Calculated properties

Compound, Space group, System, lab value, Theory, Remark, Result
GeTiO4, Cmmm, -, -, HSE06, -, calculated smallest direct gap 2.903 eV
CoSnCl5F, P1, -, -, LDA, -, net magnetic moment 0.38 μB per atom
Cu2ZnGeTe4, I-4, +0.5% biaxial strain in the (110) plane, -, PET-OMat-S (machine-learned potential), without LO-TO splitting, highest zone-center phonon frequency 201 cm⁻¹
Sr2SnO4, Cmce, "-3% biaxial strain in the (100) plane, other dimensions held", -, HSE06, without LO-TO splitting, highest zone-center phonon frequency 832 cm⁻¹
ZrSn2S4Se2, Cm, -, -, PET-OMat-S+D3(BJ) (machine-learned potential), without LO-TO splitting, highest zone-center phonon frequency 319 cm⁻¹
ordered Zr0.5Ti0.5MoN, Pm, -, -, HISS, -, calculated band gap 0.00 eV
Au2ZnGeS4, I-42m, on the lattice of Ag2ZnGeS4, -, HSE06, -, calculated smallest direct gap 0.693 eV
Al3NP2, Imm2, at 20 GPa, -, vdW-DF2, -, volume 14.9 Å³ per atom
MoTiAl2, P4/mmm, -, -, SevenNet-l3i5 (machine-learned potential), -, lowest optical phonon at the zone centre (negative if imaginary) 155.8 cm⁻¹
Bi3SbO2Se4, Cm, -, -, r2SCAN+D3(BJ)-ATM, -, calculated band gap 1.31 eV
NaMg2InSeS3, Cm, -, -, PET-OMAD-S (machine-learned potential), -, shear modulus (Hill average) 11.93 GPa; Young's modulus (Hill average) 32.83 GPa; highest zone-centre vibration of the computed cell 330.6 cm⁻¹; energy of mixing from NaMg2InSe4 and NaMg2InS4 in the I-42m structure 1.817 meV/atom; Poisson's ratio (Hill average) 0.376; longitudinal speed of sound in a polycrystal 4.489 km/s
ordered Sr0.25Ca0.75Se2, P2, -, -, r2SCAN, -, energy of mixing from SrSe2 and CaSe2 in the C2/c structure 4.059 meV/atom
AgF, P6_3/mmc, -1.2% biaxial strain in the (0001) plane, unstrained AgF (Fm-3m): volume 14.89 Å³/atom (diffraction), LDA, doubtful: it relaxed to a cell whose proportions differ from the given one's by over 8%, volume 12.6 Å³ per atom
orthorhombic NiGe, -, -3% biaxial strain in the (001) plane, unstrained NiGe (Pnma): volume 13.40 Å³/atom (diffraction), HSE06, -, volume 12.8 Å³ per atom
LiSrP, P-6m2, -1.2% biaxial strain in the (11-20) plane, -, LDA, without LO-TO splitting, highest zone-center phonon frequency 462 cm⁻¹
Pb7S5SeTe, R3m, -, -, PBEsol, -, formation energy -0.52 eV per atom